Computed values

crystal & symmetry & case & functional & volume [Å³/atom] & measured \\
\hline
Sc₂HfGaC & No. 123 & - & DFT-HSE06 & 17.6 & - \\
Co₂Sn₃Pb & No. 42 & at 8 GPa & DFT-HSE06 & 17.2 & - \\
Cu2ZnSiS3Te & Cm & - & DFT-r2SCAN & 19.8 & - \\
GaPO4 & F-43m & - & optB86b-vdW & 18.9 & GaPO4 (P3121): volume = 12.74 Å³/atom (293 K, diffraction) \\
RuGa₂ & No. 70 & at 3 GPa & HSEsol & 13.4 & - \\
HfZr₂N & No. 5 & under uniaxial strain of +1% in the [100] direction & DFT-r2SCAN & 18.1 & - \\
Na2HgSiS2Se2 & Fmm2 & - & DFT-PBEsol & 25.9 & - \\
W₅Ag & No. 65 & +2% isotropic strain within the (001) plane & optB88-vdW & 16.9 & - \\
Rb₂NaInI₂Cl₂ & No. 10 & - & r²SCAN+SOC & 38.8 & - \\
Zr₃FeZn₂ & No. 123 & - & r²SCAN+rVV10 & 17.6 & - \\
cubic indium nitride & - & under uniaxial strain of +2% in the [110] direction & SOGGA11 & 15.8 & unstrained InN (P63mc): volume = 15.39 Å³/atom (diffraction) \\
β-lead dioxide & - & +0.5% isotropic strain within the (110) plane & SG4 & 14.3 & unstrained PbO2 (P42/mnm): volume = 13.88 Å³/atom (diffraction) \\
Sr₃Ag₂Cu₂P₄ & No. 164 & - & DFT-r2SCAN & 21.5 & - \\
CaScZn₄ & No. 47 & +2% isotropic strain within the (001) plane & vdW-DF2 & 21.2 & - \\
Ti₃STe₅ & No. 156 & - & rVV10 & 26.7 & - \\
Ti₂RuZn & No. 123 & under uniaxial strain of -1% in the [001] direction & PET-OMAD-S (machine-learned potential) & 14.5 & - \\